Calculated properties

When Ca2MnTaO6 (space group P21/m) is calculated with r²SCAN, the length of lattice vector a is 5.459 angstrom, the b is 7.640 angstrom, the c is 5.678 angstrom, the mass density is 5.792 g/cm^3, the nearest-neighbor distance averaged over all atoms is 2.038 angstrom and the angle β between the conventional lattice vectors a and c is 93.90 °. Experimentally, CaMn0.5Ta0.5O3 (alloy, orthorhombic perovskite, Pnma) has a density of 5.811 g/cm³ (X-ray density).

When ZnPd6W (space group No. 123) is calculated with r²SCAN, the length of lattice vector a is 3.887 angstrom and the c is 7.777 angstrom.

We ran r²SCAN on Heusler AlCo2Ti (space group No. 225) and found that its length of lattice vector a is 5.799 angstrom, its mass density is 6.563 g/cm^3, its nearest-neighbor distance averaged over all atoms is 2.511 angstrom and its minimum interatomic distance is 2.511 angstrom. When it is measured, a = 5.847 Å.

We ran HSE06 on Zn2MgRb2Se4 (space group No. 12) and found that its length of lattice vector a is 15.85 angstrom, its b is 4.032 angstrom and its c is 7.954 angstrom.

When Ga replacing Ge (Ga_Ge) (site 2 of 2) in ordered GeZr0.5Ti0.5O3 (space group No. 160) (site fraction 1/6) is calculated with HSE06, the length of lattice vector a is 5.631 angstrom, the c is 14.45 angstrom and the relative change in mean atomic volume is 0.153 %.

We ran r²SCAN on P substituting for O in HfGeO4 (space group C2/c) (1 in 16) and found that its length of lattice vector a is 6.898 angstrom, its b is 10.64 angstrom, its c is 4.873 angstrom, its d_avg (doped site to nearest atom) is 2.194 angstrom and its relative change in mean atomic volume is 5.602 %.

When Zr replacing La (Zr_La) in Ni3RuLa2 (space group No. 166) (site fraction 1/8) is calculated with r²SCAN, the length of lattice vector a is 5.108 angstrom, the c is 13.14 angstrom, the mean dopant-site bond length (CN = 16) is 3.016 angstrom and the relative change in mean atomic volume is -1.571 %.

When Pd replacing Au (Pd_Au) in AuRhNb6 (space group No. 200) (site fraction 1/4) is calculated with r²SCAN, the length of lattice vector a is 5.177 angstrom, the mean dopant-site bond length (CN = 12) is 2.889 angstrom and the relative change in mean atomic volume is -0.314 %.

We ran r2SCAN+D3(BJ) on Ti substituting for Zr in 1T-ZrTe2 (space group P-3m1) (1 in 9) and found that its length of lattice vector a is 3.960 angstrom, its c is 6.707 angstrom, its mean dopant-site bond length (CN = 6) is 2.805 angstrom and its relative change in mean atomic volume is -1.305 %.

When C substituting for N (site 3 of 4) in Sc6InN7 (space group I4/mmm) (7.14% C) is calculated with r²SCAN, the length of lattice vector a is 3.204 angstrom, the c is 31.83 angstrom, the mean dopant-site bond length (CN = 6) is 2.276 angstrom and the relative change in mean atomic volume is 0.828 %.

We ran r²SCAN on Cd replacing Ag (Cd_Ag) in Ag2GeS3 (space group No. 8) (site fraction 1/12) and found that its length of lattice vector a is 6.984 angstrom, its b is 11.77 angstrom, its c is 6.598 angstrom, its mean dopant-site bond length (CN = 4) is 2.558 angstrom and its relative change in mean atomic volume is 0.986 %.

We ran r²SCAN on Bi replacing Ge (Bi_Ge) in CdAg2GeSe3Te (space group No. 8) (site fraction 1/4) and found that its length of lattice vector a is 8.618 angstrom, its b is 8.492 angstrom, its c is 7.549 angstrom, its mean dopant-site bond length (CN = 4) is 2.803 angstrom and its relative change in mean atomic volume is 2.575 %.

When vanadium replacing In (site 2 of 2) in In5Ti2 (space group No. 127) (site fraction 1/20) is calculated with GGA-PBEsol, the length of lattice vector a is 9.903 angstrom, the c is 2.958 angstrom, the mean dopant-site bond length (CN = 10) is 2.935 angstrom and the relative change in mean atomic volume is -0.889 %.

When Co3Ta (space group No. 139) is calculated with r²SCAN, the length of lattice vector a is 3.604 angstrom, the c is 7.458 angstrom, the mass density is 12.26 g/cm^3, the nearest-neighbor distance averaged over all atoms is 2.549 angstrom and the minimum interatomic distance is 2.549 angstrom. Experiment gives Co3Ta (α, Cu3Au type, Pm-3m) a density of 12.25 g/cm³ (X-ray density, metastable phase, X-ray diffraction).

When CuPrSb2 (space group No. 129) is calculated with GGA-PBEsol, the length of lattice vector a is 4.316 angstrom, the c is 9.747 angstrom, the mass density is 8.193 g/cm^3, the nearest-neighbor distance averaged over all atoms is 2.879 angstrom and the minimum interatomic distance is 2.645 angstrom. Measurements on CuPrSb2 (P4/nmm) find a = 4.306, c = 10.164 Å (diffraction).

When Mg4STe3 (space group Pmn21) is calculated with r²SCAN, the length of lattice vector a is 8.871 angstrom, the b is 7.678 angstrom and the c is 7.196 angstrom.

We ran r²SCAN on ScTiIr (space group P-62m) and found that its length of lattice vector a is 6.552 angstrom, its c is 4.378 angstrom, its mass density is 8.725 g/cm^3, its nearest-neighbor distance averaged over all atoms is 2.615 angstrom and its minimum interatomic distance is 2.494 angstrom.

When Au replacing Hg (Au_Hg) in HgAg2I4 (space group No. 111) (site fraction 1/4) is calculated with r²SCAN, the length of lattice vector a is 6.467 angstrom, the c is 6.326 angstrom, the mean dopant-site bond length (CN = 4) is 2.772 angstrom and the relative change in mean atomic volume is -1.673 %.

When In replacing Pb (In_Pb) (next to 4 S and 2 Se) in SnPbSSe (space group No. 10) (site fraction 1/8) is calculated with r²SCAN (remark: doubtful: the cells may differ in a second way, such as a distortion that only some of them made, so their differences needn't come from the stated change), the length of lattice vector a is 7.325 angstrom, the b is 4.250 angstrom, the c is 7.408 angstrom, the mean dopant-site bond length (CN = 6) is 3.073 angstrom and the relative change in mean atomic volume is 0.532 %.

When Cu replacing Zn (Cu_Zn) (10-fold site) in Zn8Ni4La (space group No. 12) (site fraction 1/16) is calculated with r²SCAN, the length of lattice vector a is 9.929 angstrom, the b is 8.578 angstrom, the c is 4.991 angstrom, the mean dopant-site bond length (CN = 10) is 2.608 angstrom and the relative change in mean atomic volume is -0.660 %.

We ran GGA-PBEsol on In substituting for Zn in TaNi9Zn2 (space group P4/mmm) (1 in 8) and found that its length of lattice vector a is 3.581 angstrom, its c is 10.63 angstrom, its mean dopant-site bond length (CN = 12) is 2.579 angstrom and its relative change in mean atomic volume is 1.186 %.

When Cu replacing Pd (Cu_Pd) in Pd2Sc2Ge (space group No. 15) (site fraction 1/12) is calculated with r²SCAN, the length of lattice vector a is 9.112 angstrom, the b is 5.823 angstrom, the c is 7.062 angstrom, the mean dopant-site bond length (CN = 11) is 2.824 angstrom and the relative change in mean atomic volume is -0.518 %.

When Rh replacing Ir (Rh_Ir) in L10 IrV (site fraction 1/16) is calculated with r²SCAN, the length of lattice vector a is 2.738 angstrom, the c is 3.637 angstrom and the relative change in mean atomic volume is -0.093 %.

We ran r²SCAN on I replacing Te (I_Te) in ordered PbS0.5Se0.25Te0.25 (space group No. 2) (site fraction 1/4) and found that its length of lattice vector a is 4.346 angstrom, its b is 7.614 angstrom, its c is 15.18 angstrom, its mean dopant-site bond length (CN = 6) is 3.374 angstrom and its relative change in mean atomic volume is 0.917 %.